First-principles data

Task: estimate the DD-r2SCANH result for AlC₂P [P4̄m2, #115].
Answer: calculated bandgap energy 2.14 eV

Task: estimate the r²SCAN result for TiMo₆S₈ [P1, #1].
Answer: calculated EP at the smallest direct gap 0.04 eV

Task: estimate the r2SCAN+rVV10 result for alpha-silver antimony sulfide (111) [C2/c, #15].
Answer: E_surf 0.44 J m-2

Task: estimate the GGA-PBEsol result for the (310) surface of A15 Mo3Ge [Pm-3n].
Answer: E_surf 2.81 J m-2

Task: estimate the r2SCAN+rVV10 result for the (113) surface of BaAg2P4 [Fddd].
Answer: work function Φ 3.91 eV

Task: estimate the r2SCAN+rVV10 result for HfAu₂ [I4/mmm, #139].
Answer: formation energy from the elements -0.61 eV per atom

Task: estimate the HSE06, with r2SCAN's spin-orbit correction result for Na₃WSb₃Te₂O₁₈ [P3, #143] (wavelength: 248, thickness: 2000, diameter: 80, bias: 5, gap: HSE06, bands: semilocal).
Answer: calculated absorber energy bandgap (Eg) in the photodiode 3.26 eV

Task: estimate the r2SCAN+U result for CdV₂O₆ (cadmium metavanadate) [Pbcn, #60].
Answer: atomic volume 11.1 Å3/atom
In experiments on CdV2O6 (C2/m), the volume is 12.01 Å³/atom (diffraction).

Task: estimate the r2SCAN with independent particles and HSE06's gap, at long wavelengths result for orthorhombic calcium hafnate.
Answer: long-wavelength birefringence in the independent-particle approximation 0.015 and long-wavelength refractive index (IPA) 1.95

Task: estimate the r²SCAN result for FeCo₂Ni [P4/mmm, #123].
Answer: largest atomic magnetic moment 2.98 Bohr magnetons, magnetisation μ0M 1.89 T, magnitude of the spin polarisation P at the Fermi energy 64 % and magnetic energy difference ΔE = E_other − EFM (lowest-energy other order) 160 meV per magnetic atom

Task: estimate the r2SCAN+U result for CdV₄O₉ [P4/n, #85].
Answer: shear elastic modulus 44 GPa and Young's modulus of elasticity 110 GPa

Q: What does r2SCAN, of the electrons alone, at long wavelengths give for rutile titania?
A: The birefringence is 0.230 and the refractive index n is 2.645.
Experiment gives it a size of the birefringence of 0.287 (rutile, at 589 nm) and a refractive index of 2.76 (rutile, average).

Q: What does r²SCAN give for Y₄Sn₂Se₅ [Immm, #71]?
A: The net magnetic moment μ is 0.00 μB per atom.

Q: What does r²SCAN give for LaIrPt₂Si [P4mm, #99]?
A: The density is 13.48 g/cm3, the atomization energy per atom is 6.46 eV per atom and the D(EF) is 0.169 per eV per atom.

Q: What does r2SCAN+D4 give for ZrTe₂S (101̄) [P2₁/m, #11]?
A: The work function Φ is 4.37 eV.

Task: estimate the ensemble Monte Carlo (on r2SCAN's valleys corrected by HSE06, with an input set by hand) result for Zn₅GeAs₂S₄ [P4̄m2, #115] (bands: hse06, direction: fastest, kelvin: 300, field: 100, length: 50, alpha: 0.7) (remark: with an input chosen by hand).
Answer: peak electron drift velocity 1.58 10⁷ cm/s, electric field to reach 90% of the maximum electron drift velocity 20 kV/cm and electron drift mobility in the field direction from Monte Carlo simulation 1100 cm² V⁻¹ s⁻¹

Task: estimate the r²SCAN result for CoGe (cobalt monogermanide) [Pnma, #62].
Answer: Δω = ω(compressed) − ω0 of the highest Raman-active mode at 1% linear compression 14.5 cm^-1

Q: What does r²SCAN give for the (110) surface plane of Zr₂C (dizirconium carbide) [P4₂/mnm, #136]?
A: The E_surf is 2.11 J m-2.

Q: What does r²SCAN give for the (112) surface plane of Ag₂ZnI₄ (silver tetraiodozincate) [I4̄, #82]?
A: The E_surf is 0.17 J m-2.

Task: estimate the r²SCAN result for LaZn₂Al₂ [I4/mmm, #139].
Answer: atomic volume 19.8 Å3/atom
In experiments on it, the volume is 20.29 Å³/atom (diffraction).

Task: estimate the Boltzmann equation in the hybrid HSE06 result for K₂SnTeO₆ [R3, #146] (temperature: 300).
Answer: mean phonon thermal conductivity at 300 K from Boltzmann transport with the HSE06 hybrid functional 5.39 W/mK, lowest principal lattice thermal conductivity κ_lat at T = 300 K with the HSE06 hybrid functional 2.31 W/mK, HSE06 anisotropy ratio (max/min) of the lattice thermal conductivity at 300 K 3, mode-averaged phonon linewidth normalized by frequency at 300 K with the HSE06 hybrid functional 1.8 % and fractional contribution of the wave-like channel to κph at T = 300 K (BTE, HSE06 force constants) 3.56 %

Q: What does r²SCAN give for the (102) surface of TaIr [Pmma]?
A: The E_surf is 2.72 J m-2.

Q: What does r2SCAN+rVV10 give for HgTe₃ [Im3̄m, #229]?
A: The density is 8.14 g/cm3, the formation energy ΔEcp relative to the most competing phases is 36 meV per atom, the atomization energy per atom is 2.11 eV per atom and the D(EF) is 0.33 per eV per atom.

Task: estimate the r2SCAN+rVV10 result for InGaAl₂Sb₄ (100) [I4̄, #82].
Answer: E_surf 0.83 J m-2